Crystal, Space group, Method, Result, experimental value
Nowotny chimney-ladder Tc4Si7, -, DFT (r2SCAN), hydrostatic pressure coefficient of the energy gap 2.0 meV/GPa; computed volume deformation potential of the band gap aV -0.43 eV; computed hydrostatic deformation potential of the lowest direct gap (dE/d ln V) -1.82 eV; bulk modulus B 219 GPa, -
CrNa2O4, Cmcm, DFT (r2SCAN), hydrostatic pressure coefficient of the energy gap -2.8 meV/GPa; computed volume deformation potential of the band gap aV 0.12 eV; computed hydrostatic deformation potential of the lowest direct gap (dE/d ln V) 0.12 eV; bulk modulus B 43.7 GPa, -
Nb2NiO6, P-1, r2SCAN+U, hydrostatic pressure coefficient of the energy gap -44.0 meV/GPa; computed volume deformation potential of the band gap aV 4.23 eV; computed hydrostatic deformation potential of the lowest direct gap (dE/d ln V) 3.89 eV; log-log slope of magnetic moment versus volume -0.02; bulk modulus B 96.1 GPa, -
AlMnYO5, Pbam, r2SCAN+U, hydrostatic pressure coefficient of the energy gap 22.5 meV/GPa; computed volume deformation potential of the band gap aV -4.36 eV; computed hydrostatic deformation potential of the lowest direct gap (dE/d ln V) -4.14 eV; log-log slope of magnetic moment versus volume 0.38; bulk modulus B 194 GPa, -
V2Nb2SrO11, R-3m, DFT (r2SCAN), hydrostatic pressure coefficient of the energy gap 14.2 meV/GPa; computed volume deformation potential of the band gap aV -1.38 eV; computed hydrostatic deformation potential of the lowest direct gap (dE/d ln V) -1.43 eV; bulk modulus B 97.8 GPa, -
MoInMgO4, Imma, r2SCAN+U, hydrostatic pressure coefficient of the energy gap 24.1 meV/GPa; computed volume deformation potential of the band gap aV -3.62 eV; computed hydrostatic deformation potential of the lowest direct gap (dE/d ln V) -3.83 eV; log-log slope of magnetic moment versus volume 0.29; bulk modulus B 150 GPa, -
wolframite-type VInO4, -, DFT (r2SCAN), hydrostatic pressure coefficient of the energy gap 9.4 meV/GPa; computed volume deformation potential of the band gap aV -1.66 eV; computed hydrostatic deformation potential of the lowest direct gap (dE/d ln V) -1.66 eV; bulk modulus B 176 GPa, "VInO4 (CrVO4-type, Cmcm): bulk modulus = 69 GPa; VInO4 (phase II): pressure slope of the gap = 13.5 meV/GPa (optical absorption)"
Zn3SrBa2F12, R-3m, DFT (r2SCAN), hydrostatic pressure coefficient of the energy gap 55.0 meV/GPa; computed volume deformation potential of the band gap aV -3.85 eV; computed hydrostatic deformation potential of the lowest direct gap (dE/d ln V) -3.86 eV; bulk modulus B 69.9 GPa, -
C21H21OP, R3, r2SCAN+rVV10, hydrostatic pressure coefficient of the energy gap -136 meV/GPa; computed volume deformation potential of the band gap aV 1.57 eV; computed hydrostatic deformation potential of the lowest direct gap (dE/d ln V) 1.54 eV; bulk modulus B 11.5 GPa, -
LaInOSe2, P4/nmm, DFT (r2SCAN), hydrostatic pressure coefficient of the energy gap -65.2 meV/GPa; computed volume deformation potential of the band gap aV 4.42 eV; computed hydrostatic deformation potential of the lowest direct gap (dE/d ln V) 4.15 eV; bulk modulus B 67.7 GPa, -
C5H11MnNO6, Cc, r2SCAN+U+rVV10, hydrostatic pressure coefficient of the energy gap -164 meV/GPa; computed volume deformation potential of the band gap aV 3.98 eV; computed hydrostatic deformation potential of the lowest direct gap (dE/d ln V) 3.80 eV; log-log slope of magnetic moment versus volume 0.02; bulk modulus B 24.3 GPa, -
CrPTeS3, C2/m, r2SCAN+rVV10, hydrostatic pressure coefficient of the energy gap -114 meV/GPa; computed volume deformation potential of the band gap aV 2.44 eV; computed hydrostatic deformation potential of the lowest direct gap (dE/d ln V) 1.99 eV; log-log slope of magnetic moment versus volume 0.13; bulk modulus B 21.4 GPa, -
Co3MgO6, C2, r2SCAN+U, hydrostatic pressure coefficient of the energy gap -20.2 meV/GPa; computed volume deformation potential of the band gap aV 2.53 eV; computed hydrostatic deformation potential of the lowest direct gap (dE/d ln V) 2.50 eV; log-log slope of magnetic moment versus volume 2.67; bulk modulus B 125 GPa, -
V3Si2O8, Pc, r2SCAN+U, hydrostatic pressure coefficient of the energy gap -5.9 meV/GPa; computed volume deformation potential of the band gap aV 1.08 eV; computed hydrostatic deformation potential of the lowest direct gap (dE/d ln V) 1.20 eV; log-log slope of magnetic moment versus volume 0.27; bulk modulus B 185 GPa, -
epsilon-Fe2O3, -, r2SCAN+U, hydrostatic pressure coefficient of the energy gap -5.8 meV/GPa; computed volume deformation potential of the band gap aV 1.08 eV; computed hydrostatic deformation potential of the lowest direct gap (dE/d ln V) 0.65 eV; log-log slope of magnetic moment versus volume 0.12; bulk modulus B 185 GPa, "Fe2O3 (epsilon, orthorhombic, Pna21): bulk modulus = 173 GPa (nanostructure, synchrotron powder XRD in diamond anvil cell)"
AgGaP2O7, P21/c, DFT (r2SCAN), hydrostatic pressure coefficient of the energy gap 0.1 meV/GPa; computed volume deformation potential of the band gap aV -0.01 eV; computed hydrostatic deformation potential of the lowest direct gap (dE/d ln V) -0.01 eV; bulk modulus B 69.5 GPa, -